We ran r²SCAN+rVV10 on Lu2BiPO8 (space group C2) and found that its calculated E_g (direct) is 2.032 eV.
We ran r²SCAN on NiMnCo2B2 (space group Fmm2) (strained +1.5% in shear between [001] and [100]) (remark: without LO-TO splitting) and found that its highest-frequency Γ mode without LO–TO splitting is 575 cm^-1.
We ran PET-OMat-S+D3(BJ) (machine-learned potential) on In3PSb2 (space group P3m1) and found that its shear modulus (VRH average) is 17.37 GPa, its polycrystalline Young's modulus (Hill) is 46.10 GPa, its single-crystal elastic constant C11 is 67.80 GPa, its single-crystal elastic constant C12 is 35.36 GPa, its single-crystal elastic constant C13 is 27.07 GPa and its single-crystal elastic constant C33 is 84.86 GPa.
When ordered Cu2Sn0.5Si0.5S3 (space group Cm) (under biaxial strain of -1.2% in the (001) plane) is calculated with GW (G₀W₀@PBEsol), the calculated E_g (direct) is 1.002 eV. Experimentally, unstrained Cu2Sn0.5Si0.5S3 (alloy, Cc) has a band gap of 1.4 eV.
We ran GGA-PBEsol on Mg3BN3 (space group P4/mmm) (under biaxial strain of -1.5% in the (001) plane) and found that its mean atomic volume is 10.4 A^3/atom. Measurements on unstrained Mg3BN3 (P63/mmc) find a volume of 12.46 Å³/atom (diffraction).
When NbYO4 (space group Cmc21) is calculated with MACE-MPA-0 (machine-learned potential), the E_f is -3.17 eV per atom.
When ordered CdSe0.6Te0.4 (space group Imm2) is calculated with GGA-PBEsol, the E_f is -0.49 eV per atom.
We ran rev-vdW-DF2 on SrCaAu2Ga2 (space group P-3m1) and found that its mean atomic volume is 23.2 A^3/atom.
When Ti2HfO6 (space group C2) is calculated with r²SCAN+D3(BJ)-ATM, the direction-averaged optical dielectric constant is 4.921 and the long-wavelength index of refraction (isotropic average) is 2.218.
When BaRbAs (space group P63/mmc) is calculated with evGW@r²SCAN, the calculated VBM–CBM gap is 1.56 eV.
When Y2Sc2Se3S (space group Pm) is calculated with HSE, the E_f is -1.96 eV per atom.
When Zr3MgN (space group Pmmm) (under an applied pressure of 12 GPa) is calculated with GGA-PBEsol (remark: without LO-TO splitting), the highest-frequency Γ mode without LO–TO splitting is 633 cm^-1.